Simulation summary

[DD-r²SCANH] Rb2K3AgO2Te [Pmm2, orthorhombic]: calculated band gap = 3.71 eV
[MS-B86bl] B4N2PAs [P3m1], +1.5% shear strain between [11-20] and [0001]: calculated band gap = 0.00 eV
[HSE06] AgLiHgSiTe4 [I-4]: calculated band gap = 1.23 eV
[r2SCAN] Rh4ZnGe2 [P4/mmm]: calculated band gap = 0.00 eV
[HSE03] Rh2Ni3 [Immm], -1.5% biaxial strain in the (100) plane, other dimensions held: calculated band gap = 0.00 eV
[WC] KO3Cl phase II [R3m]: calculated band gap = 4.51 eV [measured: KO3Cl (P21/m): band gap = 8.0 eV (reflection and photoemission yield spectra)]
[HSE06] La2Al2Se3S [Cm, monoclinic]: calculated band gap = 0.69 eV
[HSE06] SnGe3 [I-42d, tetragonal] (remark: doubtful): calculated band gap = 0.21 eV
[r²SCANh+SOC] LaAu5F8 [I-4m2], on the lattice of LaAg5F8: calculated band gap = 1.31 eV
[MS-PBEl] Hg3Zn5S5Se3 [P3m1, trigonal], (0001)-plane biaxial strain: -1.2% (remark: doubtful: the gap is so narrow that the bands may be crossed or inverted): calculated band gap = 0.02 eV
[HSE06] MnP-type WP [Pnma, orthorhombic], uniaxially strained by -1% along [100]: calculated band gap = 0.00 eV [measured: unstrained WP (Pnma): band gap = 0 eV (a metal, no gap)]
[HISS] RuCu8 [I4/mmm, tetragonal], under an applied pressure of 9 GPa: calculated band gap = 0.00 eV
[HSE06] Ga4Te3Se3 [P1, triclinic]: calculated band gap = 2.05 eV
[HSE06] In2Al3As2Sb3 [R3m, rhombohedral], -4.5% (0001) biaxial strain, out-of-plane dimension fixed: calculated band gap = 1.27 eV
[HSE06] WCu5 [R32, rhombohedral], at the lattice parameters of WPt5: calculated band gap = 0.00 eV
[HSE06] RbKCu2O2 [Amm2, orthorhombic]: calculated band gap = 2.49 eV
[r²SCAN+SOC] Y2Ir2Cu [Immm, orthorhombic], uniaxially strained by -4.5% along [010]: calculated band gap = 0.00 eV
[HSE06+D3(BJ)] SO2 [Pmc21, orthorhombic]: calculated band gap = 6.10 eV
[HSE06] LiCoBr4 [I-4, tetragonal] (remark: doubtful): calculated band gap = 2.27 eV
[DD-RSH-CAM] AuCNS [R3m, rhombohedral]: calculated band gap = 2.78 eV
[HSEsol] Ba2ScO3F [P4/nmm, tetragonal], uniaxially strained by -0.8% along [001]: calculated band gap = 5.03 eV
[rVV10] W3VSe4Te4 [Pmm2, orthorhombic]: calculated band gap = 0.00 eV
[r2SCAN] NbGe2 [Fddd, orthorhombic]: calculated band gap = 0.00 eV [measured: NbGe2 (P6222): band gap = 0 eV (a metal, no gap)]
[HSE12] LaAuSi [P63/mmc]: calculated band gap = 0.00 eV